Simulation summary

| Formula | Symmetry | System | Functional | Remark | Result | experimental value |
|---|---|---|---|---|---|---|
| Ga2AlInAs3Sb | Cm | +2% biaxial strain in the (100) plane | GGA-PBEsol | without LO-TO splitting | top zone-centre optical mode 332 cm⁻¹ | - |
| Cu3Au-type Pd3Mn | - | - | PET-OMat-S (machine-learned potential) | - | ΔEf -0.3 eV atom⁻¹ | - |
| RuO2 | P42/mnm | +3.6% shear strain between [110] and [001] | GGA-PBEsol | - | total EPC strength λ 0.857; electron mean free path (EMFP) at 300 K 4.322 nm | - |
| Cu3Li | Pmm2, orthorhombic | in the unit cell of PdCu3 | HISS | - | calculated E_gap 0.0 eV | - |
| Al7Ru | P-1, triclinic | - | GGA-PBEsol | - | θD^el 447.1 K | - |
| VLiZnO4 | Cmcm, orthorhombic | at a pressure of 5 GPa | r²SCAN | - | mean atomic volume 10 Å3/atom | - |
| SrCaBr2 | R-3m | -3% uniaxial strain along [1-100] | HSE06 | without LO-TO splitting | top zone-centre optical mode 157 cm⁻¹ | - |
| YTaO4 | Cmc21 | - | MACE-MPA-0+D3(BJ) (machine-learned potential) | without LO-TO splitting | top zone-centre optical mode 880 cm⁻¹ | YTaO4 (C2/c): highest zone-centre phonon 825 cm⁻¹ (powder, Raman at room temperature) |
| MgCaSi | F-43m, cubic | - | DD-r2SCANH | - | calculated E_gap 1.2 eV | MgCaSi (Pnma): band gap 0.26 eV (photoemission) |
| BP | P-6m2, hexagonal | - | MS2 | - | mean atomic volume 10 Å3/atom | BP (F-43m): volume 11.77 Å³/atom (diffraction) |
| SnZnAu2S3Se | P1, triclinic | - | r²SCAN | without LO-TO splitting | top zone-centre optical mode 343 cm⁻¹ | - |
| Al2MgSe4 | Fd-3m, cubic | - | r²SCAN | - | lowest Γ-point phonon frequency excluding acoustic modes (imaginary reported as negative) 91.93 cm⁻¹ | - |
| alpha-Sn | Fd-3m, cubic | +1% (110) biaxial strain, out-of-plane dimension fixed | mBEEF | - | electronic DOS in a window of about ±0.2 eV centered on the Fermi energy 0.054 states/eV per atom; strain energy per atom 1.739 meV/atom; mean in-plane stress (negative in compression) 0.787 GPa | - |
| SbS | P-3m1, trigonal | [11-20], [0001] shear strain component = +1.5% | PET-OMat-S+D3(BJ) (machine-learned potential) | without LO-TO splitting | top zone-centre optical mode 264 cm⁻¹ | - |
| HfGeO4 | I41/amd | on the lattice of HfSiO4 | r²SCAN | doubtful | calculated E_gap 5.8 eV | - |
| Cu7Si | Fm-3m, cubic | +1% [110] uniaxial strain | LDA | - | lowest Γ-point phonon frequency excluding acoustic modes (imaginary reported as negative) 92.61 cm⁻¹ | - |
| Ac2CdO4 | I4/mmm, tetragonal | - | r²SCAN | doubtful | ρ 8.911 g/cm^3 | - |
| CaB2HfO6 | R-3c, rhombohedral | - | GGA-PBEsol | - | incompressibility 120 GPa | - |
| GaInZn4O7 | P6_3/mmc, hexagonal | -2.4% isotropic strain within the (11-20) plane | r²SCAN | - | mean atomic volume 12 Å3/atom | - |
| ordered In0.5Ga0.25Al0.25P | Pm, monoclinic | -1% [010] uniaxial strain | SCAN+rVV10 | - | strain energy per atom 0.901 meV/atom; σ (uniaxial, tension positive) -1.260 GPa | - |
| AlInO3 | R3m, rhombohedral | at a pressure of 12 GPa | HSE06 | - | calculated minimum direct energy gap 4.604 eV | - |
| ordered Cd0.75Zn0.25S0.75Te0.25 | Pm, monoclinic | +1% isotropic strain within the (010) plane | HSE06 | - | maximum distance from S to its first-shell neighbors 2.585 Å; lattice strain Δd/d0 of the (010) planes -0.939 % | - |
| Cu2LuLaO2Se2 | P4mm, tetragonal | - | PBEsol+U | - | orientationally averaged effective hole mass (harmonic average) 0.460 mₑ | - |
| BaRu2C2 | I4/mmm | - | MS1 | - | electronic DOS in a window of about ±0.2 eV centered on the Fermi energy 0.472 states/eV per atom | - |
| GaCuIr2 | Fm-3m, cubic | - | r²SCAN | - | calculated E_gap 0.0 eV | - |
| Ga2PtSrSi | I4mm, tetragonal | - | r²SCAN | - | out-of-plane (c-axis) ρλ product 14.43 10⁻¹⁶ Ω m² | - |
| La2Y2PSbBi2 | P2/m | - | r²SCAN | - | Y–neighbour distance averaged over the 6 closest atoms 3.161 Å | - |
| TiGeO4 | I-4m2, tetragonal | -2% isotropic strain within the (001) plane | HSE06 | - | calculated minimum direct energy gap 4.345 eV | - |
| beta-Be3N2 | - | - | HSE06 | - | calculated minimum direct energy gap 6.192 eV | Be3N2 (Ia-3): band gap 3.8 eV (film, ellipsometry) |
| Be3ZnSe4 | P-43m | at 5 GPa | r²SCAN | - | calculated E_gap 3.1 eV | - |
| TiLi2Cs2Te4 | C222, orthorhombic | - | GGA-PBEsol | - | orientationally averaged effective hole mass (harmonic average) 0.643 mₑ; Hill shear modulus 8.95 GPa; Young's modulus (Voigt–Reuss–Hill average) 22.29 GPa; Voigt-Reuss-Hill Poisson ratio ν_VRH 0.246; isotropic aggregate VP 2.457 km/s | - |
| Ga2InNaS4 | I4/m, tetragonal | - | MS1 | - | orientationally averaged effective hole mass (harmonic average) 1.969 mₑ | - |